Computed values

face-centered cubic Pd, -3% biaxial strain in the (110) plane
functional: PET-OMAD-S (machine-learned potential)
energy relative to the unstrained cell: 19.27 meV/atom
mean in-plane stress, positive in tension: -7.172 GPa

SrBrI, sheet
functional: HSE06@PBE
remark: doubtful
ionization potential: 7.33 eV

HfSSe (P3m1), +1.5% biaxial strain in the (0001) plane
functional: PBE+D3(BJ)
calculated smallest direct gap: 1.040 eV

Pb4SSeTe2 (Pmmm)
functional: GFN1-xTB (tight binding)
volume: 27.7 Å³ per atom

Ge2Si (C2/m), -0.5% biaxial strain in the (010) plane
functional: HSE06@PBE
calculated smallest direct gap: 0.857 eV

Cs2ClBr (P4/mmm), -3% biaxial strain in the (001) plane
functional: PBEsol+D3(BJ)
mean electron mass: 0.47 electron masses

AuAgCu2 (P4/mmm)
functional: revPBE
density of states within about 0.2 eV of the Fermi level: 0.261 states/eV per atom

Sr2SbNbO6 (P4/mmm)
functional: DFT-LDA
density of states within about 0.2 eV of the Fermi level: 0.176 states/eV per atom

GeSi7 (I-42m)
functional: GW (G0W0@PBE)
calculated band gap: 1.01 eV

GaAl2N3 (P3m1)
functional: GW (G0W0@PBE)
calculated smallest direct gap: 4.194 eV
observed: GaAl2N3 (alloy, P63mc): band gap = 4.87 eV (film, optical transmittance and reflectance)

Fe5Co3Mn2 (P4/mmm)
functional: WC
density of states within about 0.2 eV of the Fermi level: 1.003 states/eV per atom
spin polarisation near the Fermi level: 1.26 %
largest spin moment on one atom: 2.682 μB

Ba2PbSn3O9 (P4/mmm), +1% uniaxial strain along [100]
functional: MACE-MPA-0 (machine-learned potential)
energy relative to the unstrained cell: 0.882 meV/atom
uniaxial stress, positive in tension: 1.939 GPa

Mg3As2 (Pn-3m)
functional: PET-OMat-S+D3(BJ) (machine-learned potential)
lowest optical phonon at the zone centre (negative if imaginary): -61.46 cm⁻¹

SrInAl2As (P3m1)
functional: MACE-MPA-0 (machine-learned potential)
energy of formation: -0.29 eV per atom

In2GaAl3As6 (Cm), -1% biaxial strain in the (010) plane
functional: DFT (PBE)
hole mass (harmonic mean over directions): 0.119 m_e
energy relative to the unstrained cell: 2.056 meV/atom
mean in-plane stress, positive in tension: -1.279 GPa

MoSi2-type OsAl2, -0.8% biaxial strain in the (001) plane
functional: DFT (PBE)
energy relative to the unstrained cell: 2.136 meV/atom
mean in-plane stress, positive in tension: -3.064 GPa

AgAlOSe (Pmm2), at 0.5 GPa
functional: r2SCAN+D3(BJ)
remark: doubtful
density of states within about 0.2 eV of the Fermi level: 0.125 states/eV per atom

Be (P6_3/mmc), -0.8% biaxial strain in the (0001) plane
functional: optB86b-vdW
remark: without LO-TO splitting
top optical phonon: 692 cm⁻¹

BaCaHf2O6 (I4mm)
functional: DFT (PBE)
remark: doubtful
hole mass (harmonic mean over directions): 1.358 m_e

Ti2ZrMoSi4 (Pm), -1% uniaxial strain along [001]
functional: PET-OMAD-S (machine-learned potential)
volume: 14.9 Å³ per atom

TiNb3Ru4 (Cmmm)
functional: SevenNet-l3i5 (machine-learned potential)
bulk modulus: 241 GPa

In2SiGeO7 (Cm), +1.6% uniaxial strain along [001]
functional: DFT (PBE)
remark: doubtful
hole mass (harmonic mean over directions): 2.628 m_e

beta-GaN, +2.4% uniaxial strain along [001]
functional: PET-OMAD-S (machine-learned potential)
remark: without LO-TO splitting
top optical phonon: 529 cm⁻¹
observed: unstrained GaN (F-43m): highest zone-centre phonon = 552 cm⁻¹

ZnSnN2 (R-3m)
functional: r2SCAN meta-GGA
remark: doubtful
mean electron mass: 0.14 electron masses